DFT results

Q: What does r2SCAN with independent particles and HSE06's gap, at long wavelengths give for ZnAl₂O₄ spinel (gap: HSE06, wavelength: 589, thickness: 500)?
A: The index of refraction n(λ → ∞) at the independent-particle level is 1.733 and the Δn(ω→0) in the IPA is 0.000.
Experimentally, it has a refractive index of 1.805 (gahnite (spinel), at 589 nm, natural mineral).

Q: What does the Boltzmann equation for a metal (on r2SCAN's electron-phonon coupling, with PBEsol's spin-orbit correction) give for HfNb₂C₂ (No. 71)?
A: The conduction-electron mean free path at 300 K calculated with r2SCAN plus any correction for spin-orbit interaction is 10.3 nm, the r2SCAN electron-phonon resistivity at 300 K, SOC-corrected where applicable is 18.21 uOhm cm, the r2SCAN square-wire resistivity ρ (w = 8 nm, T = 300 K, any SOC correction included) is 21.2 uOhm cm, the τ_Drude (300 K, r2SCAN, SOC-corrected where applicable) is 16.4 fs, the r2SCAN electrical resistivity anisotropy ratio (max/min, including any SOC correction) is 4.44 and the minimum over directions of the phonon-limited resistivity ρ at 300 K (r2SCAN, with SOC correction if any) is 12.03 uOhm cm.

Q: What does HSE06+D3 give for SiAs4S7 (P-3m1)?
A: The magnetic moment is 0.00 μB/atom.

Q: What does r²SCAN give for the (011̄4) Rh₂Ag surface (No. 164)?
A: The surface energy is 1.77 J/m².

Q: What does r2SCAN+rVV10 give for SmAg3Te3 (R-3)?
A: The bulk modulus K is 43 GPa.

Task: estimate the GGA-PBEsol result for the (201) Sr₅Hg₂ surface (No. 15).
Answer: surface energy 0.48 J/m²

Q: What does r2SCANh give for Cd₂SnSiP₄ (No. 82)?
A: The high-frequency dielectric constant is 9.38, the minimum optical phonon frequency at q = 0 is 66 cm^-1 and the highest optical phonon frequency for q → 0 including the nonanalytic term is 482 cm^-1.

Task: estimate the r²SCAN result for the (10-11) surface of Hf (P6/mmm).
Answer: workfunction 3.95 eV
In the lab, Hf (P63/mmc) shows a work function of 3.9 eV (commercially pure, 0.2-3% Zr).

Task: estimate the Boltzmann equation in r2SCAN result for GaAl2N3 (Cmc21).
Answer: proportion of κL due to wave-like phonon tunnelling at 300 K (Boltzmann equation, r2SCAN) 0.18 %, r2SCAN Boltzmann-transport lattice thermal conductivity anisotropy (highest/lowest direction) at 300 K 1.16, 300 K lattice thermal conductivity (LTC) in the lowest-κ direction from r2SCAN Boltzmann transport calculations 101.74 W/m·K, average phonon linewidth-to-frequency ratio at 300 K from the Boltzmann transport equation with r2SCAN 0.28 % and average κL (r2SCAN, 300 K) 108.87 W/m·K

Q: What does r2SCAN, harmonic give for La₂Rh₂Ge (No. 15)?
A: The min ω_opt(Γ) (r2SCAN, < 0 if imaginary) is 50 cm^-1, the r2SCAN maximum zone-center phonon frequency without the nonanalytic correction is 197 cm^-1, the lowest phonon frequency at cell-doubling wave vectors from r2SCAN (negative values denote imaginary modes) is 26 cm^-1, the r²SCAN minimum phonon frequency (negative if imaginary, otherwise set to 0) is 0 cm^-1, the highest frequency in the r²SCAN phonon dispersion is 198 cm^-1 and the avg. phonon freq. (DFT, r2SCAN) is 102 cm^-1.

Q: What does r2SCAN, of the electrons alone, at long wavelengths give for CdGeN2 (Pna21)?
A: The optical birefringence is 0.039 and the optical index n is 2.469.

Q: What does r2SCAN+rVV10 give for the (011̄8) CdSn₂As₂ surface (No. 166)?
A: The workfunction is 4.33 eV.

Q: What does r²SCAN give for NbNiB₂ (No. 62)?
A: The signed spin polarisation of the current (majority +, minority −) is 0.00 %, the minimum directional plasma frequency is 1.92 eV, the largest principal plasma frequency is 3.63 eV, the resistivity–mean free path product is 22.6 10⁻¹⁶ Ω m², the minimum ρλ over the transport axes is 15.3 10⁻¹⁶ Ω m² and the resistivity times electron mean free path along the axis where the product is largest is 48.2 10⁻¹⁶ Ω m².

Q: What does r²SCAN give for Fe2Sc2Te5 (Cmc21)?
A: The bulk modulus K is 57 GPa.

Q: What does r²SCAN give for wurtzite InP (P63mc)?
A: The r2SCAN Boltzmann-transport lattice thermal conductivity κl along the best-conducting direction at 300 K is 63.66 W/m·K.

Task: estimate the strained cells' levels (r2SCAN, without spin-orbit coupling) result for CuIn₅Te₈ (No. 111).
Answer: DP constant for holes 1.4 eV

Q: What does r²SCAN give for rhombohedral Sb₂Te₃ (No. 166)?
A: The modulus of rigidity is 15 GPa and the Young's modulus is 36 GPa.
When it is measured, the shear modulus is 18 GPa (polycrystal, 300 K, resonant ultrasound) and the Young's modulus is 45 GPa (polycrystal, 300 K, resonant ultrasound).

Q: What does r²SCAN give for CrCo₆Ga₅ (No. 65)?
A: The magnetic moment is 0.00 μB/atom.

Task: estimate the r²SCAN result for M'-YTaO₄.
Answer: r2SCAN Boltzmann-transport lattice thermal conductivity κl along the best-conducting direction at 300 K 7.92 W/m·K

Task: estimate the r²SCAN result for Zr₄BN (No. 74).
Answer: volume per atom 17.6 Å³ per atom

Q: What does an optimally tuned hybrid with spin-orbit coupling give for CuZnGaSe3 (Cm)?
A: The calculated VBM–CBM gap is 1.52 eV.

Task: estimate the r²SCAN result for CdGaAlSe₄ (No. 82).
Answer: conduction-band effective mass 0.20 mₑ

Q: What does r2SCAN, for the best-conducting or the mean polarisation give for Ho₅Tl₂Sb₂ (No. 64) (remark: above a zero of ε1 at 0.46 eV that is too damped to count)?
A: The lowest plasmon resonance energy (max-conductivity or avg. polarization) is 13.70 eV.

Task: estimate the r²SCAN result for V₅SiC₂ (No. 71).
Answer: bulk modulus K 245 GPa